Li<sub>4</sub>SeS<sub>2</sub> (space group Cm, No. 8) by DFT (r2SCAN) => energy of formation -1.18 eV per atom
Be<sub>13</sub>Sb (space group Fm-3c, No. 226) by r2SCAN+rVV10 => net moment 0.00 μB per atom
Ag<sub>2</sub>VO<sub>4</sub> (space group C2/m, No. 12) by r2SCAN+U => volume 13.2 Å³ per atom
KNaO (space group P4/nmm) by DFT (r2SCAN) => energy of formation -1.26 eV per atom
LiN (space group Immm) by DFT (r2SCAN) => energy of formation -0.39 eV per atom
Li4MgBi2 (space group I212121) by DFT (PBE) => calculated least direct gap 0.24 eV
Na<sub>2</sub>CdSe<sub>2</sub> (space group P-3m1, No. 164) by DD-r2SCANH with spin-orbit coupling => excess of the least direct gap over the band gap by DD-r2SCANH 0.00 eV
ZrWB<sub>2</sub> (space group Amm2, No. 38) by DFT (PBE) => energy of formation -0.63 eV per atom
Be<sub>2</sub>ZrSiN<sub>4</sub> (space group I-42m, No. 121) by DFT (r2SCAN) => density 4.20 g/cm³, cohesive energy 5.94 eV/atom
Sr2Cu(OH)6 (strontium hexahydroxocuprate(II)) (space group P21/c, No. 14) by DFT (r2SCAN) => volume 9.5 Å³ per atom [measured: volume 9.61 Å³/atom (296 K, diffraction)]
Eu2Rh3Ir (space group P63/mmc) by DFT (r2SCAN) => energy of formation -0.50 eV per atom
Na<sub>2</sub>ZnSiO<sub>4</sub> (space group Pc, No. 7) by DFT (r2SCAN) => density 3.39 g/cm³, energy above competing phases -19 meV/atom, cohesive energy 4.80 eV/atom [measured: density 3.4 g/cm³ (single crystal)]